compound & space group & case & method & calculated maximum gap around the Fermi energy [eV] & calculated energy of the lowest unoccupied state relative to the highest occupied state [eV] & experiment \\
\hline
Cu3AsS4 & Pmn21 & Se substituting for S (site 2 of 3), 1 in 16 & HSE06 & 1.181 & 0.641 & undoped Cu3AsS4 (Pmn21): band gap 1.28 eV (powder, diffuse reflectance absorption edge) \\